Benchmark for V3Al (Pm-3n)

### Band gap
| source | value | notes |
|---|---|---|
| lab | 0 eV | A15, a metal, no gap |
| PBEsol | 0.00 eV | calculated |
| PBE | 0.00 eV | calculated |
| WC | 0.00 eV | calculated |
| PBEsol+DMFT | 0.00 eV | calculated |
| rVV10 | 0.00 eV | calculated |
| HSE06 | 0.00 eV | calculated |
| AM05 | 0.00 eV | calculated |
| LDA (VWN) | 0.00 eV | calculated |
| HSE12 | 0.00 eV | calculated |
| r²SCAN-L | 0.00 eV | calculated |
| LDA | 0.00 eV | calculated |
| MS2 | 0.00 eV | calculated |
| HSE12s | 0.00 eV | calculated |
| r2SCAN | 0.00 eV | calculated |

### Lattice constant a
| source | value | notes |
|---|---|---|
| lab | 4.83 Å | X-ray powder diffraction |
| lab | 4.85 Å | A15 |
| lab | 4.829 Å | A15 |
| PBEsol | 4.752 Å | calculated |
| PBE | 4.808 Å | calculated |
| r2SCAN | 4.786 Å | calculated |